Calculated properties

full-Heusler Fe2TaAl (Fm-3m) was studied in DFT (PBE), where its crystal density equals 10.29 g/cm3, its energy relative to the most stable decomposition products equals -160 meV atom⁻¹ and its cohesion energy equals 5.80 eV atom⁻¹.
ScInF6 (P-31c) was studied in DFT (PBE), where its V/N equals 15 Å3/atom.
In experiments on MgSiO3 (R-3), the density is 3.795 g/cm³ (ilmenite structure, 298 K). akimotoite (MgSiO3) was studied in r2SCAN meta-GGA, where its crystal density equals 3.81 g/cm3, its energy relative to the most stable decomposition products equals 109 meV atom⁻¹ and its cohesion energy equals 5.94 eV atom⁻¹.
K2Ag2F5 (P2_1/m, monoclinic) was studied in r2SCAN meta-GGA, where its net magnetization equals 0.0 μB/atom.
As measured, EuBr2 (P4/n) has a density of 5.44 g/cm³. EuBr2 (P4_2/mnm, tetragonal) was studied in r2SCAN meta-GGA, where its crystal density equals 4.50 g/cm3, its energy relative to the most stable decomposition products equals 36 meV atom⁻¹ and its cohesion energy equals 3.90 eV atom⁻¹.
Within DFT (PBE), Gd3Si5B (P-62m, hexagonal) is found to have a V/N of 18 Å3/atom.
ordered Sr0.5Ca1.5SiO4 (P-3m1, trigonal) was studied in r2SCAN meta-GGA, where its net magnetization equals 0.0 μB/atom.
Within r2SCAN+rVV10, K3HTeO5 (P1, triclinic) is found to have a V/N of 16 Å3/atom.
Within r2SCAN+U, La2CuCoO6 (R-3, rhombohedral) is found to have a formation energy from the elements of -2.4 eV atom⁻¹.
MnRuPd6 (Fm-3m, cubic) was studied in r2SCAN meta-GGA, where its net magnetization equals 1.1 μB/atom.
Mg3Cd2O4(OH)2 (P-3m1, trigonal) was studied in r2SCAN+rVV10, where its crystal density equals 5.07 g/cm3, its energy relative to the most stable decomposition products equals 44 meV atom⁻¹ and its cohesion energy equals 4.32 eV atom⁻¹.
Sc3Si5 (P-62m, hexagonal) was studied in r2SCAN meta-GGA, where its G equals 78.9 GPa and its modulus of elasticity equals 188 GPa.
K3MoAsF5 (C2/m, monoclinic) was studied in r2SCAN+U, where its net magnetization equals 0.0 μB/atom.
Within r2SCAN+rVV10, SbPO4 (P2_1/m, monoclinic) is found to have a V/N of 13 Å3/atom.
As measured, KAgF3 (Cmmm) has a volume of 16.10 Å³/atom (diffraction). Within r2SCAN meta-GGA, KAgF3 (Fd-3m, cubic) is found to have a V/N of 18 Å3/atom.
AlCrO2(OH)2 (P3m1, trigonal) was studied in r2SCAN+rVV10, where its computed bandgap equals 3.2 eV.